Simulation summary

## high-temperature hexagonal Al₂BaO₄, uniaxially strained by -1.5% along [0001]
rigid-ion Morse (force field) results
volume: 14.7 Å³ per atom
experiment: unstrained Al2BaO4 (P6322): volume = 14.82 Å³/atom (diffraction)

## cubic Rb₂KP in Fm3̄m
DFT-PBEsol results
hole mass (harmonic mean over directions): 1.050 m_e
shear modulus (Hill average): 5.41 GPa
Young's modulus (Hill average): 14.46 GPa
elastic constant C11: 15.97 GPa
elastic constant C12: 14.18 GPa

## monoclinic Cu₂Ba₂STeSe in Cm, (001) in-plane biaxial strain of -1%
PET-MAD-S 1.6 (machine-learned potential) results
lowest optical phonon at the zone centre (negative if imaginary): 56.17 cm⁻¹

## monoclinic Sn₂Sr₄SiGe₃ in Cm
PET-OMat-S (machine-learned potential) results
bulk modulus: 37 GPa

## trigonal Zn₃HgSTe₃ in P3m1
r2SCAN+rVV10 results
formation energy: -0.47 eV per atom

## rhombohedral Zn₃Al in R3̄m
DFT-r2SCAN results
density: 6.229 g/cm³
mean distance to the nearest neighbour: 2.730 Å
mean distance from the Zn site to its 12 nearest neighbours: 2.761 Å

## hexagonal Au₂Pd₃La in P6/mmm
DFT-HSE06 results
remark: doubtful: it includes the strain energy of another functional's geometry
formation energy: -0.71 eV per atom

## monoclinic InAgSc in Pm
r2SCAN+SOC results
density of states within about 0.4 eV of the Fermi level: 0.658 states/eV per atom